{"formula": "InSc3Se6", "sg": "#21", "xc": "r²SCAN+rVV10", "formation energy per atom [eV atom⁻¹]": -1.62}
{"formula": "ISV", "sg": "#11", "xc": "HSE06", "calculated VBM–CBM gap [eV]": 1.03}
{"formula": "Ni5P4", "sg": "P3m1", "xc": "r²SCAN", "formation energy per atom [eV atom⁻¹]": -0.34}
{"formula": "MgFeSiO4", "sg": "Pnma", "xc": "PBEsol+DMFT at 600 K", "magnetic-ion contribution to the states at the poorer edge of the DMFT gap (0 if there is no gap or a wide band sets it) [%]": 0.00}
{"formula": "Fe2Ge2N6Ra3Ti2Zr", "sg": "#129", "xc": "r²SCAN", "average volume per atom [Å³/atom]": 16.8}
{"formula": "C2N7NbTa2Zr6", "sg": "#186", "xc": "r²SCAN", "net magnetization [μB/atom]": 0.00}
{"formula": "GaO3Y", "sg": "#166", "xc": "the learned potential PET-MAD, at its own relaxed structure and not DFT's", "MLIP-relaxed volume [Å³/atom]": 12.88, "MLIP formation energy (MLIP-relaxed structures) [eV atom⁻¹]": -2.899, "ΔE_MLIP vs. competing phases (all phases MLIP-relaxed) [meV per atom]": 146}
{"formula": "InWN3", "sg": "Pnma", "xc": "r²SCAN", "net magnetization [μB/atom]": 0.00}
{"formula": "NZr", "sg": "#194", "experimental value": "NZr (Fm-3m): volume = 11.99 Å³/atom (diffraction)", "xc": "PBEsol", "average volume per atom [Å³/atom]": 12.3}
{"formula": "As8LiV7", "sg": "#12", "case": "double counting: fixed, bands: pbesol, kelvin: 600", "xc": "PBEsol+DMFT at 600 K with a fixed double counting", "magnetic-ion contribution to the states at the poorer edge of the DMFT gap (0 if there is no gap or a wide band sets it) [%]": 0.00}
{"formula": "FeNb2", "sg": "#141", "xc": "r²SCAN", "net magnetization [μB/atom]": 0.76}
{"formula": "MgAl2Se4", "sg": "R-3m", "xc": "r²SCAN", "ε_elec from r2SCAN": 5.07}